Simulation summary

According to PBE+D3(BJ), GaB3P4 in P-43m has a Poisson's ratio (Hill average) of 0.186, a Vickers hardness (empirical estimate) of 16.68 GPa, a longitudinal speed of sound in a polycrystal of 9.108 km/s, a transverse speed of sound in a polycrystal of 5.658 km/s and an elastic Debye temperature of 777.9 K.

At the DFT (PBE) level, B1 SrTe shows a Poisson's ratio (Hill average) of 0.241, a longitudinal speed of sound in a polycrystal of 3.553 km/s, a transverse speed of sound in a polycrystal of 2.074 km/s and an elastic Debye temperature of 203.7 K.

At the DFT (LDA) level, Ag shows a Poisson's ratio (Hill average) of 0.369, a longitudinal speed of sound in a polycrystal of 4.126 km/s, a transverse speed of sound in a polycrystal of 1.882 km/s and an elastic Debye temperature of 249.9 K. As measured, it has a Poisson's ratio of 0.367 (293 K, isotropic aggregate), a longitudinal speed of sound of 3600 m/s (typical value), a transverse speed of sound of 1610 m/s (298 K) and a Debye temperature of 225 K (fcc).

At the DFT (PBE) level, fcc Fe in Fm-3m (remark: not the ground state) shows a Poisson's ratio (Hill average) of 0.229, a longitudinal speed of sound in a polycrystal of 6.710 km/s, a transverse speed of sound in a polycrystal of 3.979 km/s and an elastic Debye temperature of 598.2 K. In experiments on Fe (Im-3m), the longitudinal speed of sound is 5.96 km/s (bulk (plate) velocity). In experiments on Fe (bcc, Im-3m), the Poisson's ratio is 0.288 (polycrystal). In experiments on Fe (phase not stated), the Debye temperature is 470 K (mostly from low-temperature calorimetry). In experiments on Fe (α, Im-3m), the transverse speed of sound is 3.24 km/s (298 K).

At the PBE+D3 level, rock salt AgCl in Fm-3m shows a Poisson's ratio (Hill average) of 0.414, a longitudinal speed of sound in a polycrystal of 3.327 km/s, a transverse speed of sound in a polycrystal of 1.271 km/s and an elastic Debye temperature of 155.4 K. In the lab, it shows a Poisson's ratio of 0.41 (cerargyrite), a longitudinal speed of sound of 3.132 km/s (rock salt, 293 K, Hill average of single-crystal constants, ultrasonic pulse), a transverse speed of sound of 1.194 km/s (rock salt, 295 K, Hill average of single-crystal elastic constants, ultrasonic pulse) and a Debye temperature of 180 K (calorimetric, Debye fit near T = 0.3 theta).

At the DFT (PBE) level, alpha-Sn in Fd-3m shows a Poisson's ratio (Hill average) of 0.261, a Vickers hardness (empirical estimate) of 3.104 GPa, a longitudinal speed of sound in a polycrystal of 3.447 km/s, a transverse speed of sound in a polycrystal of 1.960 km/s and an elastic Debye temperature of 194.9 K. Experimentally, it has a Debye temperature of 210 K (gray, calorimetric, low-temperature limit). Experimentally, Sn (I41/amd) has a Poisson's ratio of 0.33 (293 K, annealed), a Vickers hardness of 0.0696 GPa (polycrystal, load 0.49 N, Vickers microhardness), a longitudinal speed of sound of 3.32 km/s (293 K, isotropic solid) and a transverse speed of sound of 1.67 km/s (298 K).

At the DFT (PBEsol) level, CsCl-type RhAl shows a Poisson's ratio (Hill average) of 0.297, a longitudinal speed of sound in a polycrystal of 6.500 km/s, a transverse speed of sound in a polycrystal of 3.495 km/s and an elastic Debye temperature of 492.5 K.

At the SCAN level, F1 Li1 shows a Poisson's ratio (Hill average) of 0.206, a longitudinal speed of sound in a polycrystal of 7.706 km/s, a transverse speed of sound in a polycrystal of 4.686 km/s and an elastic Debye temperature of 768.5 K. In the lab, F1 Li1 (Fm-3m) shows a Poisson's ratio of 0.225, a longitudinal speed of sound of 7.16 km/s, a transverse speed of sound of 4.308 km/s (rock salt, 298 K, adiabatic, Hill average from single-crystal constants, ultrasonic pulse) and a Debye temperature of 730 K (approximate, at or below 40 K).

According to DFT (PBE), As1 Ga1 has a Poisson's ratio (Hill average) of 0.228, a Vickers hardness (empirical estimate) of 6.130 GPa, a longitudinal speed of sound in a polycrystal of 4.769 km/s, a transverse speed of sound in a polycrystal of 2.832 km/s and an elastic Debye temperature of 324.9 K. Experimentally, it has a Poisson's ratio of 0.24, a microindentation hardness of 721 kgf/mm², a longitudinal speed of sound of 5.2 km/s (cubic), a transverse speed of sound of 3.35 km/s (single crystal, 300 K, piezoelectrically active shear mode) and a Debye temperature of 344 K (0 K).

According to DFT (PBEsol), cubic NbN has a Poisson's ratio (Hill average) of 0.321, a longitudinal speed of sound in a polycrystal of 7.825 km/s, a transverse speed of sound in a polycrystal of 4.020 km/s and an elastic Debye temperature of 612.3 K. In experiments on it, the Poisson's ratio is 0.26 (sound velocity) and the Debye temperature is 363 K (calorimetric, heat capacity). In experiments on NbN (hexagonal epsilon-NbN, P63/mmc), the longitudinal speed of sound is 8.77 km/s (ceramic, 300 K, ultrasonic interferometry) and the transverse speed of sound is 4.91 km/s (ceramic, 300 K, ultrasonic interferometry).

According to DFT (r2SCAN), antifluorite Mg2Ge in Fm-3m (cell parameters taken from Mg2Si) has a Poisson's ratio (Hill average) of 0.164, a longitudinal speed of sound in a polycrystal of 6.335 km/s, a transverse speed of sound in a polycrystal of 4.017 km/s and an elastic Debye temperature of 475.1 K. Measurements on unstrained Mg2Ge (Fm-3m) find a Debye temperature of 492 K (single crystal, from elastic constants).

At the DFT (PBE) level, CsRbAu2 in Fm-3m shows a Poisson's ratio (Hill average) of 0.267, a longitudinal speed of sound in a polycrystal of 1.729 km/s, a transverse speed of sound in a polycrystal of 0.975 km/s and an elastic Debye temperature of 94.65 K.

At the rev-vdW-DF2 level, diamond cubic Si in Fd-3m shows a Poisson's ratio (Hill average) of 0.206, a Vickers hardness (empirical estimate) of 9.832 GPa, a longitudinal speed of sound in a polycrystal of 8.748 km/s, a transverse speed of sound in a polycrystal of 5.325 km/s and an elastic Debye temperature of 641.9 K. In experiments on Si (Fd-3m), the Poisson's ratio is 0.27 (diamond, single crystal, 300 K), the microindentation hardness is 11.27 GPa, the longitudinal speed of sound is 8433 m/s, or 8.433 km/s (diamond structure), the transverse speed of sound is 5.34 km/s and the Debye temperature is 647 K.

According to RPBE, C1 Hf4 N3 in Pm-3m (at 7.5 GPa) has a Poisson's ratio (Hill average) of 0.232, a longitudinal speed of sound in a polycrystal of 6.251 km/s, a transverse speed of sound in a polycrystal of 3.694 km/s and an elastic Debye temperature of 536.1 K.

According to DFT (PBEsol), Pt1 Si1 Ti1 in F-43m has a Poisson's ratio (Hill average) of 0.319, a longitudinal speed of sound in a polycrystal of 5.548 km/s, a transverse speed of sound in a polycrystal of 2.859 km/s and an elastic Debye temperature of 373.9 K.

At the DFT (r2SCAN) level, cubic perovskite PbMoO3 in Pm-3m shows a Poisson's ratio (Hill average) of 0.382, a longitudinal speed of sound in a polycrystal of 5.506 km/s, a transverse speed of sound in a polycrystal of 2.407 km/s and an elastic Debye temperature of 347.1 K.

At the LAK level, cubic PbZrO3 in Pm-3m shows a Poisson's ratio (Hill average) of 0.281, a longitudinal speed of sound in a polycrystal of 5.943 km/s, a transverse speed of sound in a polycrystal of 3.279 km/s and an elastic Debye temperature of 443.6 K.

According to LAK, cubic perovskite LiSrH3 has a Poisson's ratio (Hill average) of 0.104, a longitudinal speed of sound in a polycrystal of 6.159 km/s, a transverse speed of sound in a polycrystal of 4.093 km/s and an elastic Debye temperature of 597.0 K.

At the revPBE level, cubic ScLaO3 (cell parameters taken from ScInO3) shows a Poisson's ratio (Hill average) of 0.252, a longitudinal speed of sound in a polycrystal of 6.884 km/s, a transverse speed of sound in a polycrystal of 3.965 km/s and an elastic Debye temperature of 548.2 K.

According to DFT (PBEsol), C1 N8 Si5 in F-43m has a Poisson's ratio (Hill average) of 0.217, a Vickers hardness (empirical estimate) of 33.07 GPa, a longitudinal speed of sound in a polycrystal of 12.24 km/s, a transverse speed of sound in a polycrystal of 7.353 km/s and an elastic Debye temperature of 1224 K.

According to DFT (PBE), fluorite-type SrCl2 has a Poisson's ratio (Hill average) of 0.326, a longitudinal speed of sound in a polycrystal of 4.124 km/s, a transverse speed of sound in a polycrystal of 2.093 km/s and an elastic Debye temperature of 227.2 K. Experiment gives it a Poisson's ratio of 0.313 (fluorite, 300 K, Hill average of single-crystal constants, pulse ultrasonic elastic constants), a longitudinal speed of sound of 4.284 km/s (fluorite, single crystal, 298 K, isotropic Hill average from single-crystal elastic constants, Brillouin scattering), a transverse speed of sound of 2.173 km/s (fluorite, 298 K, isotropic Hill average from single-crystal constants, Brillouin scattering elastic constants) and a Debye temperature of 224 K (fluorite, calorimetric, from low-temperature specific heat).

According to DFT (r2SCAN), double perovskite Cs2AgInBr6 in Fm-3m has a Poisson's ratio (Hill average) of 0.317.

At the DFT (LDA) level, B20 RuSi shows a Poisson's ratio (Hill average) of 0.298, a longitudinal speed of sound in a polycrystal of 6.808 km/s, a transverse speed of sound in a polycrystal of 3.650 km/s and an elastic Debye temperature of 519.0 K.

At the DFT (PBE) level, Mo3 N1 Tl1 in Pm-3m (cell parameters taken from Ti3TlN) shows a Poisson's ratio (Hill average) of 0.278, a longitudinal speed of sound in a polycrystal of 5.751 km/s, a transverse speed of sound in a polycrystal of 3.191 km/s and an elastic Debye temperature of 429.7 K.

According to DFT (PBEsol), Be1 Se1 in F-43m (cell parameters taken from BeS) has a Poisson's ratio (Hill average) of 0.314, a longitudinal speed of sound in a polycrystal of 6.757 km/s, a transverse speed of sound in a polycrystal of 3.522 km/s and an elastic Debye temperature of 484.8 K.

At the DFT (PBEsol) level, ordered Ba0.5Ca0.5HfO3 in Fm-3m shows a Poisson's ratio (Hill average) of 0.252, a longitudinal speed of sound in a polycrystal of 6.480 km/s, a transverse speed of sound in a polycrystal of 3.733 km/s and an elastic Debye temperature of 513.9 K.

According to DFT (PBEsol), cubic perovskite KCdF3 has a Poisson's ratio (Hill average) of 0.345, a longitudinal speed of sound in a polycrystal of 4.750 km/s, a transverse speed of sound in a polycrystal of 2.308 km/s and an elastic Debye temperature of 301.5 K.

At the DFT (PBE) level, AlN in F-43m shows a Poisson's ratio (Hill average) of 0.241, a Vickers hardness (empirical estimate) of 18.31 GPa, a longitudinal speed of sound in a polycrystal of 10.55 km/s, a transverse speed of sound in a polycrystal of 6.165 km/s and an elastic Debye temperature of 924.6 K. As measured, AlN (P63mc) has a longitudinal speed of sound of 10.45 km/s (ceramic, sintered, 1-2% porosity, typical value), a transverse speed of sound of 6.27 km/s (typical polycrystalline ceramic, density 3.23 g/cm3) and a Debye temperature of 1150 K (298 K). As measured, AlN (hexagonal, P63mc) has a Poisson's ratio of 0.25 (ceramic). As measured, AlN (wurtzite, P63mc) has a Vickers hardness of 1230 kgf/mm².

At the DFT (PBE) level, cubic perovskite TlMnF3 (remark: not the ground state) shows a Poisson's ratio (Hill average) of 0.339, a longitudinal speed of sound in a polycrystal of 3.815 km/s, a transverse speed of sound in a polycrystal of 1.883 km/s and an elastic Debye temperature of 250.2 K.

According to GFN1-xTB (tight binding), ordered Si0.875Ge0.125 in P-43m has a Poisson's ratio (Hill average) of 0.269, a Vickers hardness (empirical estimate) of 6.754 GPa, a longitudinal speed of sound in a polycrystal of 7.515 km/s, a transverse speed of sound in a polycrystal of 4.223 km/s and an elastic Debye temperature of 497.2 K.

At the r2SCAN+rVV10 level, rock salt PbSe shows a Poisson's ratio (Hill average) of 0.265, a longitudinal speed of sound in a polycrystal of 3.447 km/s, a transverse speed of sound in a polycrystal of 1.948 km/s and an elastic Debye temperature of 210.3 K. In the lab, it shows a Poisson's ratio of 0.29 (300 K, ultrasonic pulse-echo), a longitudinal speed of sound of 3220 m/s (NaCl type), a transverse speed of sound of 1760 m/s (NaCl type) and a Debye temperature of 138 K (200 K, calorimetric).

At the DFT (PBE) level, Ge1 Ti1 in F-43m (cell parameters taken from SnGe) shows a Poisson's ratio (Hill average) of 0.393, a longitudinal speed of sound in a polycrystal of 3.256 km/s, a transverse speed of sound in a polycrystal of 1.369 km/s and an elastic Debye temperature of 148.6 K.